First-principles data

| compound | space group | case | theory | result | lab value |
|---|---|---|---|---|---|
| KCu4Se3 | P4/mmm | - | optB86b-vdW | calculated energy band gap 0.00 eV | band gap 0 eV (metallic, no gap) |
| CdS | P6_3mc | under +3.6% shear between [11-20] and [1-100] | LDA | calculated minimum direct band gap 0.660 eV | unstrained CdS (zincblende, F-43m): band gap 2.4 eV (300 K, direct) |
| Y2InGaO6 | R3 | - | LDA | calculated energy band gap 2.71 eV | - |
| GaIn2PAs2 | I-4m2 | - | LDA | ΔH_f -0.24 eV atom⁻¹ | - |
| Cd4SSe2Te | P3m1 | under biaxial strain of +0.5% in the (0001) plane | r2SCAN | calculated minimum direct band gap 0.519 eV | - |
| IrCo2Ni | P3m1 | - | PBE | mean density of states in a window of roughly ±0.2 eV centred on E_F 1.305 states/eV per atom; spin polarization P close to the Fermi level -24.84 %; largest on-site spin moment 1.743 μB | - |
| Ru3Pd2Ge2Si3 | Cmmm | - | PBEsol | V/N 13.4 Å3/atom | - |
| CsAg2SbTe4 | I-42m | - | LDA | V/N 35.2 Å3/atom | - |
| cubic BaTiO3 | Pm-3m | - | PBE | calculated energy band gap 1.84 eV | band gap 3.41 eV (thermal gap from high-temperature equilibrium conductivity (above 600 C), conductivity minimum vs PO2) |
| LaIrGe | I4_1md | +1.6% uniaxial strain parallel to [001] | r2SCAN | V/N 22.7 Å3/atom | - |
| TiCu | R-3m | - | revPBE | mean density of states in a window of roughly ±0.2 eV centred on E_F 1.084 states/eV per atom; average Fermi velocity 3.457 10⁵ m/s | - |
| tiemannite (HgSe) | - | under biaxial strain of +1.5% in the (001) plane | PBEsol | strain energy per atom 1.361 meV atom⁻¹; mean biaxial stress (tension positive) 0.527 GPa | - |